Calculated properties

When Nb4CuGaC2 (P-6m2) is calculated with SevenNet-0 (machine-learned potential), the formation energy from the elements is -0.44 eV per atom.

When Zn₇HgS₄Se₄ (P3m1, no. 156) is calculated with HSE06, the computed band-gap energy is 1.26 eV.

When CoFeTiSi (F4̄3m, no. 216) ((001) plane strained biaxially by -0.75%) is calculated with MS-B86bl, the volume is 11.5 Å^3/atom.

When sphalerite (zinc monosulfide) ((110) plane strained biaxially by +0.8%) is calculated with r²SCAN, the frequency of the lowest Γ-point optical mode (negative values denote imaginary frequencies) is 266.1 1/cm, the κ_l,avg (300 K) is 34.20 W/mK and the orientation-averaged phonon thermal conductivity at 300 K for isotopically pure material is 37.80 W/mK. Experimentally, unstrained ZnS (F-43m) has a thermal conductivity of 27 W/(m K) (300 K).